Calculated properties

Calculations on PbAg$_{2}$SnS$_{4}$ (Imma) with DFT-PBEsol yield an atomic volume of 20.2 A^3/atom.
Calculations on trilithium arsenate (P-43n) (+3% biaxial strain in the (001) plane) with PET-OMAD-S (machine-learned potential) yield an atomic volume of 10.8 A^3/atom.
With DFT-r2SCAN, we obtain for BeHg$_{3}$Se$_{2}$Te$_{2}$ (Pmm2) an atomic volume of 29.0 A^3/atom.
With DFT-r2SCAN, we obtain for Ca$_{3}$Ti$_{2}$O$_{7}$ (Cmc2$_{1}$) an atomic volume of 12.0 A^3/atom.
Calculations on ilmenite zinc metastannate (-3% uniaxial strain along [0001]) with PBEsol+D3 yield an atomic volume of 11.2 A^3/atom.
Calculations on MgCoIrSn (F-43m) with optB88-vdW yield an atomic volume of 15.6 A^3/atom.
With DFT-PBEsol, we obtain for Y$_{6}$FeO$_{12}$ (R-3) an atomic volume of 12.8 A^3/atom.
With r2SCAN+rVV10, we obtain for C$_{7}$H$_{6}$N$_{4}$O (P-1) an atomic volume of 10.1 A^3/atom.
With PET-OMat-S (machine-learned potential), we obtain for Fe2N (P-31m) an atomic volume of 9.3 A^3/atom. As measured, it has a volume of 9.75 Å³/atom (diffraction).
With DFT-r2SCAN, we obtain for SnMn$_{2}$F$_{6}$ (P-31m) an atomic volume of 15.0 A^3/atom.
Calculations on Ta$_{2}$GaC (R-3m) with DFT-r2SCAN yield an atomic volume of 14.4 A^3/atom.
With TM, we obtain for Au2AgSn (P4/mmm) an atomic volume of 18.7 A^3/atom.
With MACE-MPA-0 (machine-learned potential), we obtain for TiTa$_{3}$B$_{4}$ (Pmm2) an atomic volume of 11.1 A^3/atom.
Calculations on CdInSbTe (R3m) with SevenNet-0+D3(BJ) (machine-learned potential) yield an atomic volume of 35.1 A^3/atom.
With DFT-r2SCAN, we obtain for L21 ZrCo$_{2}$Al an atomic volume of 13.8 A^3/atom.
Calculations on L10 AuCu (P4/mmm) (+0.8% uniaxial strain along [110]) with vdW-DF3-opt2 yield an atomic volume of 14.5 A^3/atom. Measurements on unstrained AuCu (P4/mmm) find a volume of 14.39 Å³/atom (diffraction).
With DFT-r2SCAN, we obtain for W2Au (C2/m) an atomic volume of 16.4 A^3/atom.
Calculations on TiZr$_{3}$S$_{4}$Se$_{4}$ (P3m1) with r2SCAN+D3(BJ) yield an atomic volume of 23.2 A^3/atom.
Calculations on PbGeSi (P-3m1) with DFT-HSE06 yield an atomic volume of 27.0 A^3/atom.
Calculations on NaInO2 (R-3m) (-1.6% uniaxial strain along [1-100]) with SevenNet-l3i5 (machine-learned potential) yield an atomic volume of 12.9 A^3/atom.
With DFT-r2SCAN, we obtain for CoNi (R-3m) (at 9 GPa) an atomic volume of 10.2 A^3/atom.
With DFT-PBEsol, we obtain for Mg3MoN3 (Cmcm) (+0.8% biaxial strain in the (001) plane) an atomic volume of 11.6 A^3/atom.
Calculations on Y$_{4}$Sb$_{3}$S (Pmm2) (+0.5% biaxial strain in the (100) plane) with DFT-r2SCAN yield an atomic volume of 28.8 A^3/atom.
With PET-OMat-S (machine-learned potential), we obtain for ScPt$_{5}$In$_{2}$ (I4/mmm) an atomic volume of 17.1 A^3/atom.